Calculated properties

formula & symmetry & case & theory & remark & result & experiment \\
\hline
C$_{3}$H$_{3}$O$_{3}$N$_{3}$ & C2/c & - & HSE & - & computed electronic band gap 6.55 eV & - \\
Ga1 Ge4 Hf3 Te1 & I$\bar{4}$m2 & (001)-oriented surface & r2SCAN+rVV10 & - & electron work function 4.91 eV & - \\
Pd-Cd-In compound Pd$_{2}$Cd$_{3}$In$_{2}$ & Ibam & - & r²SCAN & - & net magnetization 0.00 μB per atom & - \\
Ba$_{2}$ZrNbO$_{6}$ (barium zirconium niobium oxide) & P$\bar{6}$m2 & - & r²SCAN & - & net magnetization 0.00 μB per atom & - \\
Ge8 Ru1 Si3 Y12 & Amm2 & - & r²SCAN & - & average volume per atom 22.6 A^3/atom & - \\
Cs-Au-Ga compound CsAu$_{3}$Ga$_{4}$ & P4/mmm & (001)-oriented surface & r2SCAN+rVV10 & - & electron work function 1.57 eV & - \\
zinc-blende lithium fluoride & - & - & r²SCAN & - & heat of formation -3.13 eV/atom & LiF (rock-salt, Fm-3m): formation enthalpy = -146.3 kcal/mol \\
Nb$_{5}$AlSb$_{2}$ (niobium aluminum antimonide) & I4/mcm & - & r²SCAN & - & mass per unit volume 8.30 g/cc; decomposition energy (negative if stable) 15 meV atom⁻¹; cohesive energy (E$_{coh}$) 5.48 eV/atom; density of states at the Fermi level 0.45 per eV per atom & - \\
Y$_{2}$NiSi$_{3}$ (yttrium nickel silicide) & P6/mmm & - & r²SCAN & - & net magnetization 0.00 μB per atom & - \\
K1 O5 Pd1 Rb1 Te1 & C2/m & - & HSE & - & computed electronic band gap 3.62 eV & - \\
wurtsalt ZnZrN2 & P3m1 & (11-20) surface & r²SCAN & - & surface energy per unit area 1.60 J/m^2 & - \\
lithium arsenate (Li$_{3}$AsO$_{4}$) & Pmn2$_{1}$ & (120)-oriented surface & r2SCAN+rVV10 & - & surface energy per unit area 0.70 J/m^2 & - \\
Cs$_{2}$Ba$_{25}$Ti$_{2}$O$_{28}$ (cesium barium titanium oxide) & P4mm & compare: mixture & PBEsol against the same mixture relaxed again & - & E(compound) − E(competing-phase mixture) in PBEsol 27 meV atom⁻¹ & - \\
Ca4 Li4 S5 Si2 & P$\bar{3}$m1 & - & r²SCAN & - & net magnetization 0.00 μB per atom & - \\
Ba$_{4}$Nb$_{12}$O$_{19}$ (barium niobium oxide) & I4/mmm & - & r²SCAN & - & mass per unit volume 6.83 g/cc; decomposition energy (negative if stable) 51 meV atom⁻¹; cohesive energy (E$_{coh}$) 6.64 eV/atom; density of states at the Fermi level 0.25 per eV per atom & - \\
C1 N5 Ti3 & Pmmm & - & r²SCAN & - & heat of formation -1.20 eV/atom & - \\
C1 Si1 Th2 & P6$_{3}$/mmc & - & HSE & - & computed electronic band gap 0.00 eV & - \\
Ca$_{2}$YO$_{3}$ (calcium yttrium oxide) & I4/mmm & - & r2SCAN+rVV10 & - & heat of formation -3.20 eV/atom & - \\
Pt-Zn compound Pt$_{2}$Zn & Pmma & (001)-oriented surface & r²SCAN & - & surface energy per unit area 1.59 J/m^2 & - \\
Mo8GeSi15 & P4mm & - & r²SCAN & - & average volume per atom 13.5 A^3/atom & - \\
K1 Li2 Nb1 O12 Si4 & C2 & - & r²SCAN & - & heat of formation -2.89 eV/atom & - \\
Ag1 Al1 Ga1 Li1 S5 Zn1 & P2$_{1}$ & - & HSE & - & net magnetization 0.00 μB per atom & - \\
Zn$_{4}$In$_{2}$O$_{7}$ (zinc indium oxide) & P6$_{3}$/mmc & - & r²SCAN & - & heat of formation -1.64 eV/atom & - \\
AgCu₄Er & F4̄3m, #216 & - & r²SCAN & - & incompressibility 124 GPa & - \\
BaSrNF & R3m & - & r2SCAN+rVV10 & - & mass per unit volume 5.24 g/cc; decomposition energy (negative if stable) 5 meV atom⁻¹; cohesive energy (E$_{coh}$) 4.54 eV/atom & - \\
I1 P1 Zn2 & I$\bar{4}$2d & (101)-oriented surface & r²SCAN & - & surface energy per unit area 0.35 J/m^2 & - \\
N11 Si6 Y3 & P4bm & - & r²SCAN & - & mass per unit volume 4.12 g/cc; cohesive energy (E$_{coh}$) 6.19 eV/atom & - \\
GaMoO$_{2}$ (gallium molybdenum oxide) & P2/c & - & r²SCAN & - & heat of formation -1.44 eV/atom & - \\
Ni-Pd-Cu-In compound Ni$_{2}$Pd$_{4}$Cu$_{3}$In$_{3}$ & P4/mmm & - & r²SCAN & - & computed electronic band gap 0.00 eV & - \\
Dy3Rh4Ge13 & Pm-3n & - & r²SCAN & - & heat of formation -0.53 eV/atom & - \\
holmium hydroxide (Ho(OH)$_{3}$) & P6$_{3}$/m & - & r²SCAN & 4f moments left out & net magnetization 0.00 μB per atom & net moment = 1.09 μB/atom (along c, by magnetisation measurements, on a single crystal) \\
ordered Ga$_{1.5}$Al$_{0.5}$O$_{3}$ & Pna2$_{1}$ & - & r²SCAN & - & heat of formation -2.38 eV/atom & - \\